Simulation summary

HfZrNi2Au (space group Cmmm), +1% biaxial strain in the (001) plane / BEEF-vdW (remark: doubtful) / density of states within about 0.2 eV of the Fermi energy: 0.662 states/eV per atom
Cd$_{4}$MgHgSe$_{4}$Te$_{2}$ (space group Pmm2, no. 25) / r2SCAN0+SOC / atomic volume: 30.1 Å3/atom
In (space group Pa-3) / PET-OMAD-S (machine-learned potential) / atomic volume: 26.1 Å3/atom [experimental value: In (I4/mmm): volume 26.02 Å³/atom (diffraction)]
InPO4 (space group P6222) / LAK (remark: doubtful) / hole eff. mass (directional harmonic avg.): 3.968 m0
Co$_{2}$NiPt$_{3}$ (space group P3m1, no. 156) / PBEsol+DMFT / theoretical band-gap energy: 0.00 eV
C13H11Br2N2Sb (space group Cm), +2% biaxial strain in the (001) plane, other dimensions held / DFT (LDA) (remark: doubtful) / average electron effective mass: 4.19 m0
Al$_{6}$BSb$_{7}$ (space group R3m, no. 160) / r2SCAN+D4 / density of states within about 0.4 eV of the Fermi energy: 0.058 states/eV per atom
TaCo$_{3}$B$_{2}$ (space group P6/mmm, no. 191) / DFT-PBEsol / E$_{f}$: -0.49 eV per atom
PbHgS$_{2}$ (space group P3m1, no. 156) / DFT-r2SCAN / E$_{f}$: -0.30 eV per atom
ZrNi$_{8}$ (space group I4/mmm, no. 139) / PBEsol+DMFT / theoretical band-gap energy: 0.00 eV
AsTe (space group Fm$\bar{3}$m, no. 225), +3.6% shear strain between [001] and [110] / DFT-r2SCAN / average nearest-neighbor distance: 2.952 angstrom / min. As–1NN distance: 2.952 angstrom / longest As–neighbour distance in the first coordination sphere: 2.952 angstrom
Pt$_{2}$Pd$_{5}$ (space group C2/m, no. 12), -1% biaxial strain in the (001) plane / DFT-r2SCAN / density of states within about 0.2 eV of the Fermi energy: 1.830 states/eV per atom / strain energy per atom: 1.772 meV atom⁻¹ / half-trace of the in-plane stress tensor (compression negative): -1.966 GPa
Cs$_{2}$SeI$_{6}$ (space group Fm$\bar{3}$m, no. 225) / r2SCAN+D3(BJ)-ATM (remark: doubtful) / hole eff. mass (directional harmonic avg.): 0.816 m0
FeNi7B4 (space group Cmm2) / PBEsol+SOC / theoretical band-gap energy: 0.00 eV
V$_{2}$AlB$_{2}$ (space group Cmmm, no. 65) / DFT-PBEsol / density of states within about 0.2 eV of the Fermi energy: 0.920 states/eV per atom / spin polarization P close to the Fermi level: 0.47 % / highest spin moment of any atom: 0.408 Bohr magnetons
Ag$_{4}$SnSb (space group P4mm, no. 99) / OFR2 / atomic volume: 20.1 Å3/atom
hexagonal Mn5Ge3 (space group P63/mcm), +1.2% biaxial strain in the (0001) plane / PBEsol+DMFT / theoretical band-gap energy: 0.00 eV [experimental value: unstrained Mn5Ge3 (P63/mcm): band gap 0 eV (metallic, no gap)]
TlNO$_{2}$ (space group P3$_{1}$21, no. 152), +2.4% biaxial strain in the (0001) plane / RS-DDH / theoretical lowest direct bandgap: 4.060 eV
Ti$_{2}$W$_{7}$ (space group P$\bar{3}$m1, no. 164), on the lattice of Hf2W7 / optPBE-vdW / density of states within about 0.2 eV of the Fermi energy: 0.835 states/eV per atom
Pb3SnZnTe5 (space group R3m) / DFT-HSE06 (remark: doubtful: so small a gap may close between the k-points) / theoretical band-gap energy: 0.08 eV
TaTi$_{2}$Si$_{3}$C$_{6}$ (space group P3m1, no. 156) / r2SCAN+rVV10 / density of states within about 0.4 eV of the Fermi energy: 0.239 states/eV per atom
LaZrAgN (space group Cmcm), -2% biaxial strain in the (100) plane / r2SCAN-L / theoretical band-gap energy: 0.00 eV
YCuSe$_{2}$ (space group C2/m, no. 12) / SCAN (remark: doubtful: it includes the strain energy of another functional's geometry) / E$_{f}$: -1.40 eV per atom
CoGe$_{2}$ (space group Cmce, no. 64), +4.5% biaxial strain in the (100) plane, other dimensions held / DFT-r2SCAN / average nearest-neighbor distance: 2.517 angstrom / min. Co–1NN distance: 2.506 angstrom / longest Co–neighbour distance in the first coordination sphere: 2.541 angstrom
Hf2Cr (space group C2/m) / DFT-PBEsol / lowest Γ-point phonon frequency excluding acoustic modes (imaginary reported as negative): 86.22 cm^-1
ordered Mg$_{0.5}$Zn$_{0.5}$S (space group P3m1, no. 156) / DFT-PBEsol / atomic volume: 20.9 Å3/atom
PtNiGeSi (space group Pm, no. 6) / DFT-r2SCAN / theoretical band-gap energy: 0.00 eV
FeCo$_{7}$ (space group Fm$\bar{3}$m, no. 225), -2% biaxial strain in the (001) plane / DFT-PBEsol / density of states within about 0.2 eV of the Fermi energy: 1.085 states/eV per atom / spin polarization P close to the Fermi level: -63.47 % / highest spin moment of any atom: 2.454 Bohr magnetons / magnetocrystalline anisotropy energy (positive for an easy axis): 0.001 meV atom⁻¹ / magnetocrystalline anisotropy energy density (positive for an easy axis): 0.021 MJ/m³ / μ$_{orb}$ of the most magnetic element: 0.047 Bohr magnetons
Cu$_{2}$WO$_{5}$ (space group C2/m, no. 12) / DFT-r2SCAN / E$_{f}$: -1.45 eV per atom
Zn$_{6}$MnO$_{8}$ (space group Fm$\bar{3}$m, no. 225) / MACE-MPA-0 (machine-learned potential) / bulk modulus: 161 GPa
ordered NaSi$_{0.75}$Ge$_{0.25}$ (space group Pmm2, no. 25) / DFT-HSE06 / density of states within about 0.2 eV of the Fermi energy: 0.190 states/eV per atom
Cu$_{3}$TaS$_{3}$Te (space group R3m, no. 160) / DFT-r2SCAN / G$_{VRH}$: 26.85 GPa / polycrystalline Young's modulus (Hill): 66.42 GPa / C11: 72.37 GPa / C12: 20.19 GPa / C13: 29.96 GPa